Simulation summary

We ran MACE-MPA-0+D3(BJ) (machine-learned potential) on SnGeO₄ (space group P2₁/c) and found that its ΔE_f is -1.77 eV/atom.
We ran LDA on a sheet of WS₂ (space group P6₃/mmc) (3 layers) and found that its conduction band minimum below the vacuum level is 4.38 eV. In the lab, WS2 (R3m) shows an electron affinity of 3.62 eV (film, 1 layer, inverse photoemission with UPS).
When Ag₅CuSn₂ (space group P2₁/m) is calculated with MACE-MPA-0 (machine-learned potential), the ΔE_f is 0.01 eV/atom.
When a neutral Te vacancy in wurtzite ZnTe (36-atom cell) is calculated with HSE06@PBE, the calculated largest gap near E_F is 2.412 eV and the calculated HOMO-LUMO energy gap ΔE_HL is 2.412 eV. Measurements on ZnTe (P63mc) find a band gap of 2.3 eV (nanostructure, micro-photoluminescence of single nanowires at room temperature).
We ran PBEsol+D3(BJ) on Ga-site Zn in GaAlN₂ (space group R3m) (1 in 7) (remark: doubtful: it includes the strain energy of another functional's geometry) and found that its substitution energy is 2.64 eV.
We ran vdW-DF-cx on a (112̄0) slab of HfVN₂ (space group P6̄m2) (8.8 Å film) (remark: doubtful: it includes the strain energy of another functional's geometry) and found that its surface energy σ is 2.58 J m-2.
When a (112̄0) slab of AuCuSnBi (space group P3m1) (6.7 Å film) is calculated with PBE, the average DOS within approximately ±0.2 eV of the Fermi level is 0.521 states/eV per atom.
We ran r2SCAN on a (1 1 0) slab of Heusler MnRh₂Sn (6.6 Å film) and found that its average DOS within approximately ±0.2 eV of the Fermi level is 0.509 states/eV per atom, its spin polarisation in the vicinity of the Fermi level is -8.59 % and its largest atomic spin magnetic moment is 4.188 Bohr magnetons.
When a neutral S vacancy in a sheet of Sn₂SeS₃ (36-atom cell) is calculated with PBEsol (remark: doubtful), the valence band maximum below the vacuum level is 5.75 eV.
We ran PBE on a (0 1 0) slab of SnS (space group Pnma) (4.0 Å film) and found that its valence band maximum below the vacuum level is 5.13 eV. Experiment gives SnS (Pnma) an ionisation energy of 4.71 eV (single crystal, 300 K, XPS).
When PbFCl-type BaHCl is calculated with PBEsol, the unit-cell edge length a is 4.344 Å and the c lattice constant is 7.093 Å. When it is measured, a = 4.394 Å (powder, Guinier X-ray diffraction).
We ran PBE+D3 on the (100) surface of rutile GeO2 (space group P42/mnm) (6.6 Å film) (remark: doubtful: it includes the strain energy of another functional's geometry) and found that its surface energy σ is 1.09 J m-2.
We ran SevenNet-0 (machine-learned potential) on HfTiNb2O8 (space group C222) and found that its mean atomic volume is 13.3 Å³/atom.
We ran PBE on the (010) surface of Al3PAs2 (space group Cc) (6.0 Å film) and found that its conduction band minimum below the vacuum level is 5.26 eV.
When a (1 0 0) slab of WMoNi₄ (space group C2/m) (11.4 Å film) is calculated with PET-OMat-S (machine-learned potential), the surface energy σ is 2.50 J m-2.
We ran PBE on Li₂AgNbS₄ (space group P4̄2m) and found that its mean atomic volume is 28.1 Å³/atom.
We ran PBE+D3(BJ) on a sheet of WSSe (space group Cm) (2 layers) (remark: doubtful) and found that its valence band maximum below the vacuum level is 5.11 eV.
We ran MACE-MPA-0 (machine-learned potential) on a neutral Nb vacancy (4-fold site) in Nb₃Ga₂ (space group P4/mbm) (30-atom cell, Ga-rich) and found that its formation energy is 2.21 eV.
We ran rev-vdW-DF2 on In substituting for W in WMoSe2Te2 (space group P-6m2) (1 in 4) and found that its unit-cell edge length a is 3.401 Å, its c lattice constant is 14.26 Å, its average nearest-neighbor distance at the 6-coordinate dopant site is 2.959 Å and its relative variation of the volume per atom is 4.357 %.
We ran LDA on a sheet of ZrS₂ (space group P6₃mc) (2 layers) (remark: doubtful) and found that its conduction band minimum below the vacuum level is 5.60 eV.
When AlGa3N4 (space group P-43m) is calculated with HSE06@PBE, the calculated band gap is 3.65 eV. Experimentally, Al0.25Ga0.75N (alloy, amorphous) has an optical gap of 4.1 eV (film, from transmission cutoff near 300 nm, UV-visible transmission).
When a neutral O vacancy (site 2 of 2) in WO3 (space group Cmmm) (under +0.75% of biaxial strain in the (110) plane, 32-atom cell) is calculated with PBE, the calculated largest gap near E_F is 0.549 eV and the calculated HOMO-LUMO energy gap ΔE_HL is 0.000 eV. When undoped WO3 (monoclinic) is measured, the band gap is 2.6 eV (approximate value).
We ran PBEsol on Sc3InGa4N8 (space group P1) and found that its mass per unit volume is 5.160 g/cm3, its average nearest-neighbor distance ⟨d_NN⟩ is 1.988 Å, its unit-cell edge length a is 6.262 Å, its b-axis lattice constant is 6.263 Å, its c lattice constant is 6.653 Å and its avg. distance from In to its 4 NNs is 2.133 Å.
We ran PBE on the (001) surface of MgO (space group Fm-3m) (17.0 Å film) and found that its average nearest-neighbor distance ⟨d_NN⟩ is 2.119 Å, its height difference between the highest and lowest nuclei in the film is 14.93 Å and its shortest nearest-neighbor distance is 2.105 Å.
We ran optB88-vdW on In-site Hg in CuPt-ordered InGaAs₂ (space group R3m) (1 in 7) (remark: doubtful: it includes the strain energy of another functional's geometry) and found that its substitution energy is 1.29 eV.
When Sn-site As in half-Heusler ScAuSn (1 in 8) is calculated with PBE (remark: doubtful: it includes the strain energy of another functional's geometry), the substitution energy is 0.59 eV.
When CsKSe (space group F4̄3m) is calculated with PBEsol, the incompressibility is 15 GPa.
We ran PBEsol on Ge-site As (site 2 of 2) in GeSi₄ (space group Cm) (1 in 6) and found that its substitution energy is 0.46 eV.
When a (0 1 0) slab of GeSiO₄ (space group Cmmm) (9.2 Å film) is calculated with HSE03, the calculated lowest direct bandgap is 3.602 eV.
We ran r2SCAN on the (11-20) surface of CdGeO3 (space group R-3c) (5.3 Å film) and found that its conduction band minimum below the vacuum level is 4.69 eV.
We ran HSE06 on a (1 1 0) slab of Si-I (5.8 Å film, hydrogen-capped) and found that its valence band maximum below the vacuum level is 5.32 eV.
When LuInAl₂O₆ (space group R3) is calculated with r2SCAN, the effective mass of electrons is 0.40 m₀.